DFT results

Crystal	Symmetry	Case	Theory	Remark	Result	expt.
Na2AgAs	Cmcm	at 300 K	r²SCAN	-	lattice thermal conductivity (a) 1.1 W/(m K); lattice thermal conductivity (b) 1.2 W/(m K); lattice thermal conductivity (c) 1.8 W/(m K)	-
Ba2BiFeS5	Pnma, no. 62	calculated at 600 K	r²SCAN+rVV10	-	lattice thermal conductivity (a) 0.77 W/(m K); lattice thermal conductivity (b) 0.92 W/(m K); lattice thermal conductivity (c) 0.67 W/(m K)	-
O3-NaCoO2	R-3m	at 300 K	r²SCAN+U	-	lattice thermal conductivity (a) 53 W/(m K); lattice thermal conductivity (b) 53 W/(m K); lattice thermal conductivity (c) 16 W/(m K)	thermal conductivity = 37 W/(m K) (in the basal plane, 300 K)
Rb2CuTaS4	Fddd, no. 70	calculated at 300 K	r²SCAN+rVV10	-	lattice thermal conductivity 0.94 W/(m K); isotopically pure lattice thermal conductivity 0.94 W/(m K); lattice thermal conductivity in 100 nm grains 0.80 W/(m K); lattice thermal diffusivity 0.67 mm²/s; isochoric heat capacity 1.39 MJ/(m³ K); heat capacity weighted anharmonic linewidth percent of frequency 3.7	-
BaLa2O4	Pnma, no. 62	calculated at 300 K	r²SCAN	-	lattice thermal conductivity (a) 1.5 W/(m K); lattice thermal conductivity (b) 2.7 W/(m K); lattice thermal conductivity (c) 1.4 W/(m K)	-
Sm2ThS5	Pnma	at 600 K	r²SCAN	-	lattice thermal conductivity (a) 0.99 W/(m K); lattice thermal conductivity (b) 1.2 W/(m K); lattice thermal conductivity (c) 1.1 W/(m K)	-
Zr3Al4C6	R-3m, no. 166	calculated at 600 K	r²SCAN	metallic, and in good metals electrons carry most of the heat; by r2SCAN, their part is 20 W/(m K) at 300 K; the lattice part leaves out scattering by electrons, so may be too high	lattice thermal conductivity 10 W/(m K); isotopically pure lattice thermal conductivity 11 W/(m K); lattice thermal conductivity in 100 nm grains 8.2 W/(m K); lattice thermal diffusivity 3.4 mm²/s; isochoric heat capacity 3.08 MJ/(m³ K); heat capacity weighted anharmonic linewidth percent of frequency 1.6	-
AgSn2As3	Cc, no. 9	calculated at 300 K	r²SCAN+rVV10	metallic, and in good metals electrons carry most of the heat; the lattice part leaves out scattering by electrons, so may be too high	lattice thermal conductivity 3.3 W/(m K); isotopically pure lattice thermal conductivity 3.3 W/(m K); lattice thermal conductivity in 100 nm grains 1.7 W/(m K); lattice thermal diffusivity 2.2 mm²/s; isochoric heat capacity 1.45 MJ/(m³ K); heat capacity weighted anharmonic linewidth percent of frequency 1.7	-
GeAsS	Pnna	at 600 K	r²SCAN+rVV10	-	lattice thermal conductivity (a) 3.4 W/(m K); lattice thermal conductivity (b) 3.6 W/(m K); lattice thermal conductivity (c) 0.51 W/(m K)	-
CoNi7Si8	P-1, no. 2	calculated at 300 K	r²SCAN	metallic, and in good metals electrons carry most of the heat; the lattice part leaves out scattering by electrons, so may be too high	lattice thermal conductivity (a) 10 W/(m K); lattice thermal conductivity (b) 10 W/(m K); lattice thermal conductivity (c) 9.7 W/(m K)	-
Mg2Pd3O8	C2/m, no. 12	calculated at 300 K	r²SCAN	-	lattice thermal conductivity 30 W/(m K); isotopically pure lattice thermal conductivity 31 W/(m K); lattice thermal conductivity in 100 nm grains 14 W/(m K); lattice thermal diffusivity 11 mm²/s; isochoric heat capacity 2.65 MJ/(m³ K); heat capacity weighted anharmonic linewidth percent of frequency 0.83	-
wolframite-type NiMoO4	P2/c	at 600 K	r²SCAN+U	-	lattice thermal conductivity (a) 3.8 W/(m K); lattice thermal conductivity (b) 3.0 W/(m K); lattice thermal conductivity (c) 5.9 W/(m K)	-
WMoSe2S2	P-3m1	at 600 K	r²SCAN+rVV10	-	lattice thermal conductivity 29 W/(m K); isotopically pure lattice thermal conductivity 31 W/(m K); lattice thermal conductivity in 100 nm grains 15 W/(m K); lattice thermal diffusivity 14 mm²/s; isochoric heat capacity 2.07 MJ/(m³ K); heat capacity weighted anharmonic linewidth percent of frequency 0.50	-
CrI3	C2/m	at 300 K	r²SCAN+U+rVV10	-	lattice thermal conductivity 2.3 W/(m K); isotopically pure lattice thermal conductivity 2.3 W/(m K); lattice thermal conductivity in 100 nm grains 1.7 W/(m K); lattice thermal diffusivity 2.0 mm²/s; isochoric heat capacity 1.16 MJ/(m³ K); heat capacity weighted anharmonic linewidth percent of frequency 1.0	-
NaDyNiWO6	P2_1, no. 4	calculated at 300 K	r²SCAN+U	-	lattice thermal conductivity 4.3 W/(m K); isotopically pure lattice thermal conductivity 4.3 W/(m K); lattice thermal conductivity in 100 nm grains 2.7 W/(m K); lattice thermal diffusivity 1.5 mm²/s; isochoric heat capacity 2.85 MJ/(m³ K); heat capacity weighted anharmonic linewidth percent of frequency 2.4	-
Na4BiPu3S8	R-3m	at 300 K	r²SCAN	-	lattice thermal conductivity (a) 2.6 W/(m K); lattice thermal conductivity (b) 2.6 W/(m K); lattice thermal conductivity (c) 1.5 W/(m K)	-
orthorhombic lead magnesium tungstate	-	calculated at 300 K	r²SCAN	-	lattice thermal conductivity 1.2 W/(m K); isotopically pure lattice thermal conductivity 1.2 W/(m K); lattice thermal conductivity in 100 nm grains 1.1 W/(m K); lattice thermal diffusivity 0.48 mm²/s; isochoric heat capacity 2.57 MJ/(m³ K); heat capacity weighted anharmonic linewidth percent of frequency 6.3	-
SrSbF5	Pbcm, no. 57	calculated at 300 K	r²SCAN	-	lattice thermal conductivity 0.96 W/(m K); isotopically pure lattice thermal conductivity 0.96 W/(m K); lattice thermal conductivity in 100 nm grains 0.91 W/(m K); lattice thermal diffusivity 0.41 mm²/s; isochoric heat capacity 2.36 MJ/(m³ K); heat capacity weighted anharmonic linewidth percent of frequency 7.7	-
NaTlO2	R-3m, no. 166	calculated at 300 K	r²SCAN	-	lattice thermal conductivity 5.7 W/(m K); isotopically pure lattice thermal conductivity 5.7 W/(m K); lattice thermal conductivity in 100 nm grains 4.0 W/(m K); lattice thermal diffusivity 2.1 mm²/s; isochoric heat capacity 2.70 MJ/(m³ K); heat capacity weighted anharmonic linewidth percent of frequency 4.4	-
La2InGaO6	P2_1/c, no. 14	calculated at 300 K	r²SCAN	-	lattice thermal conductivity (a) 4.6 W/(m K); lattice thermal conductivity (b) 3.8 W/(m K); lattice thermal conductivity (c) 4.5 W/(m K)	-
YAgO2	P6_3/mmc, no. 194	calculated at 300 K	r²SCAN	-	lattice thermal conductivity (a) 15 W/(m K); lattice thermal conductivity (b) 15 W/(m K); lattice thermal conductivity (c) 27 W/(m K)	-
rhenium trichloride	R-3m, no. 166	calculated at 300 K	r²SCAN+rVV10	-	lattice thermal conductivity (a) 1.0 W/(m K); lattice thermal conductivity (b) 1.0 W/(m K); lattice thermal conductivity (c) 0.63 W/(m K)	-
SbAsTe3	C2/m, no. 12	calculated at 300 K	r²SCAN+rVV10	-	lattice thermal conductivity (a) 0.66 W/(m K); lattice thermal conductivity (b) 1.8 W/(m K); lattice thermal conductivity (c) 1.1 W/(m K)	-
ordered Sr0.75Ca0.25Se	Cmmm, no. 65	calculated at 300 K	r²SCAN+rVV10	-	lattice thermal conductivity (a) 9.1 W/(m K); lattice thermal conductivity (b) 8.2 W/(m K); lattice thermal conductivity (c) 10 W/(m K)	-